| Formula | Space group | experimental value | Functional | Formation energy from the elements [eV/atom] |
|---|---|---|---|---|
| hexagonal Mg<sub>2</sub>Si | No. 189 | Mg2Si (Fm-3m): formation enthalpy = -67 kJ/mol | PET-MAD-S 1.6 (machine-learned potential) | -0.12 |
| Y4ZnAl3 | P4/mmm | - | BLYP | -0.46 |
| trigonal SnPAsO<sub>6</sub> | No. 149 | - | DFT-HSE06 | -1.50 |
| TaCdI4 | C2/m | - | r²SCAN+D3(BJ) | -0.53 |